{"compound": "hexagonal close-packed elemental ruthenium", "method": "r²SCAN", "current spin polarization (I_maj − I_min)/(I_maj + I_min) [%]": 0.00, "lowest Drude plasma frequency in any crystal direction [eV]": 8.60, "ħω_p (largest principal component) [eV]": 9.72, "electron mean free path–resistivity product λρ_0 [10⁻¹⁶ Ω m²]": 4.6, "resistivity × electron MFP, best axis [10⁻¹⁶ Ω m²]": 3.8, "resistivity times electron mean free path along the axis where the product is largest [10⁻¹⁶ Ω m²]": 5.1, "experiment": "Ru (P63/mmc): product of resistivity and mean free path 5.06 10⁻¹⁶ Ω m² (film, by Fuchs' model, Fuchs-Sondheimer fit of resistivity against thickness)"}
{"compound": "cubic Sc2Pd", "space_group": "Fd-3m", "method": "r2SCAN+rVV10", "current spin polarization (I_maj − I_min)/(I_maj + I_min) [%]": 0.00, "Fermi velocity (RMS average) [10⁵ m/s]": 0.95, "lowest Drude plasma frequency in any crystal direction [eV]": 0.90, "electron mean free path–resistivity product λρ_0 [10⁻¹⁶ Ω m²]": 62.5, "resistivity × electron MFP, best axis [10⁻¹⁶ Ω m²]": 62.5, "resistivity times electron mean free path along the axis where the product is largest [10⁻¹⁶ Ω m²]": 62.5}
{"compound": "Hf3NbC4", "space_group": "Pm-3m", "method": "r²SCAN", "current spin polarization (I_maj − I_min)/(I_maj + I_min) [%]": 0.00, "lowest Drude plasma frequency in any crystal direction [eV]": 5.14, "ħω_p (largest principal component) [eV]": 5.14, "electron mean free path–resistivity product λρ_0 [10⁻¹⁶ Ω m²]": 15.0, "resistivity × electron MFP, best axis [10⁻¹⁶ Ω m²]": 15.0, "resistivity times electron mean free path along the axis where the product is largest [10⁻¹⁶ Ω m²]": 15.0}
{"compound": "monoclinic LaTa2O6", "space_group": "C2/m", "method": "r²SCAN", "current spin polarization (I_maj − I_min)/(I_maj + I_min) [%]": 0.00, "lowest Drude plasma frequency in any crystal direction [eV]": 0.05, "ħω_p (largest principal component) [eV]": 4.06, "electron mean free path–resistivity product λρ_0 [10⁻¹⁶ Ω m²]": 60.2, "resistivity × electron MFP, best axis [10⁻¹⁶ Ω m²]": 20.7, "Fermi velocity (RMS average) [10⁵ m/s]": 6.90}
{"compound": "orthorhombic CaRhCu", "space_group": "Imma", "method": "r²SCAN", "current spin polarization (I_maj − I_min)/(I_maj + I_min) [%]": 0.00, "lowest Drude plasma frequency in any crystal direction [eV]": 3.14, "ħω_p (largest principal component) [eV]": 4.43, "electron mean free path–resistivity product λρ_0 [10⁻¹⁶ Ω m²]": 14.4, "resistivity × electron MFP, best axis [10⁻¹⁶ Ω m²]": 11.5, "resistivity times electron mean free path along the axis where the product is largest [10⁻¹⁶ Ω m²]": 17.9}
{"compound": "cubic CuZr2S4", "space_group": "Fd-3m", "method": "r2SCAN+rVV10", "current spin polarization (I_maj − I_min)/(I_maj + I_min) [%]": 0.00, "Fermi velocity (RMS average) [10⁵ m/s]": 4.69, "lowest Drude plasma frequency in any crystal direction [eV]": 3.29, "electron mean free path–resistivity product λρ_0 [10⁻¹⁶ Ω m²]": 21.7, "resistivity × electron MFP, best axis [10⁻¹⁶ Ω m²]": 21.7, "resistivity times electron mean free path along the axis where the product is largest [10⁻¹⁶ Ω m²]": 21.7}
{"compound": "tetragonal LaZrRh", "space_group": "P4/nmm", "method": "r2SCAN+D4", "current spin polarization (I_maj − I_min)/(I_maj + I_min) [%]": 0.00, "Fermi velocity (RMS average) [10⁵ m/s]": 4.33, "intraband plasma frequency for a-axis polarisation [eV]": 4.19, "Drude plasma frequency for E ∥ b [eV]": 4.19, "c-axis plasma energy ħω_p [eV]": 4.76, "lowest Drude plasma frequency in any crystal direction [eV]": 4.19}
{"compound": "cubic Zr4Pd2N", "space_group": "Fd-3m", "method": "r²SCAN", "current spin polarization (I_maj − I_min)/(I_maj + I_min) [%]": 0.00, "lowest Drude plasma frequency in any crystal direction [eV]": 2.04, "ħω_p (largest principal component) [eV]": 2.04, "electron mean free path–resistivity product λρ_0 [10⁻¹⁶ Ω m²]": 26.2, "resistivity × electron MFP, best axis [10⁻¹⁶ Ω m²]": 26.2, "resistivity times electron mean free path along the axis where the product is largest [10⁻¹⁶ Ω m²]": 26.2}
{"compound": "orthorhombic BaRh", "space_group": "Cmcm", "method": "r2SCAN+rVV10", "current spin polarization (I_maj − I_min)/(I_maj + I_min) [%]": 0.00, "Fermi velocity (RMS average) [10⁵ m/s]": 4.19, "lowest Drude plasma frequency in any crystal direction [eV]": 1.97, "electron mean free path–resistivity product λρ_0 [10⁻¹⁶ Ω m²]": 23.6, "resistivity × electron MFP, best axis [10⁻¹⁶ Ω m²]": 12.5, "resistivity times electron mean free path along the axis where the product is largest [10⁻¹⁶ Ω m²]": 46.3}
{"compound": "trigonal Ta4CN", "space_group": "P-3m1", "method": "r²SCAN", "current spin polarization (I_maj − I_min)/(I_maj + I_min) [%]": 0.00, "lowest Drude plasma frequency in any crystal direction [eV]": 5.18, "ħω_p (largest principal component) [eV]": 6.06, "electron mean free path–resistivity product λρ_0 [10⁻¹⁶ Ω m²]": 11.4, "resistivity × electron MFP, best axis [10⁻¹⁶ Ω m²]": 9.6, "resistivity times electron mean free path along the axis where the product is largest [10⁻¹⁶ Ω m²]": 12.6}
{"compound": "L12 Pt3Ag", "space_group": "Pm-3m", "method": "r²SCAN", "current spin polarization (I_maj − I_min)/(I_maj + I_min) [%]": 0.00, "lowest Drude plasma frequency in any crystal direction [eV]": 6.48, "ħω_p (largest principal component) [eV]": 6.48, "electron mean free path–resistivity product λρ_0 [10⁻¹⁶ Ω m²]": 7.1, "resistivity × electron MFP, best axis [10⁻¹⁶ Ω m²]": 7.1, "resistivity times electron mean free path along the axis where the product is largest [10⁻¹⁶ Ω m²]": 7.1}
{"compound": "antiperovskite Sc3InN", "method": "r²SCAN", "current spin polarization (I_maj − I_min)/(I_maj + I_min) [%]": 0.00, "lowest Drude plasma frequency in any crystal direction [eV]": 2.96, "ħω_p (largest principal component) [eV]": 2.96, "electron mean free path–resistivity product λρ_0 [10⁻¹⁶ Ω m²]": 19.9, "resistivity × electron MFP, best axis [10⁻¹⁶ Ω m²]": 19.9, "resistivity times electron mean free path along the axis where the product is largest [10⁻¹⁶ Ω m²]": 19.9}
{"compound": "AlTi4N3 MAX phase", "method": "r²SCAN", "current spin polarization (I_maj − I_min)/(I_maj + I_min) [%]": 0.00, "lowest Drude plasma frequency in any crystal direction [eV]": 1.66, "ħω_p (largest principal component) [eV]": 1.79, "electron mean free path–resistivity product λρ_0 [10⁻¹⁶ Ω m²]": 53.8, "resistivity × electron MFP, best axis [10⁻¹⁶ Ω m²]": 50.9, "resistivity times electron mean free path along the axis where the product is largest [10⁻¹⁶ Ω m²]": 55.4}
{"compound": "MgAgSb", "space_group": "F-43m", "method": "r²SCAN", "current spin polarization (I_maj − I_min)/(I_maj + I_min) [%]": 0.00, "lowest Drude plasma frequency in any crystal direction [eV]": 2.51, "ħω_p (largest principal component) [eV]": 2.51, "electron mean free path–resistivity product λρ_0 [10⁻¹⁶ Ω m²]": 53.0, "resistivity × electron MFP, best axis [10⁻¹⁶ Ω m²]": 53.0, "resistivity times electron mean free path along the axis where the product is largest [10⁻¹⁶ Ω m²]": 53.0}
{"compound": "rhombohedral Ti4CN3", "space_group": "R-3m", "method": "r²SCAN", "current spin polarization (I_maj − I_min)/(I_maj + I_min) [%]": 0.00, "lowest Drude plasma frequency in any crystal direction [eV]": 5.54, "ħω_p (largest principal component) [eV]": 6.54, "electron mean free path–resistivity product λρ_0 [10⁻¹⁶ Ω m²]": 8.4, "resistivity × electron MFP, best axis [10⁻¹⁶ Ω m²]": 7.7, "resistivity times electron mean free path along the axis where the product is largest [10⁻¹⁶ Ω m²]": 10.3}
{"compound": "SrSc2", "space_group": "I4/mmm", "method": "r²SCAN", "current spin polarization (I_maj − I_min)/(I_maj + I_min) [%]": 0.00, "lowest Drude plasma frequency in any crystal direction [eV]": 0.96, "ħω_p (largest principal component) [eV]": 3.04, "electron mean free path–resistivity product λρ_0 [10⁻¹⁶ Ω m²]": 22.5, "resistivity × electron MFP, best axis [10⁻¹⁶ Ω m²]": 15.8, "resistivity times electron mean free path along the axis where the product is largest [10⁻¹⁶ Ω m²]": 145.2}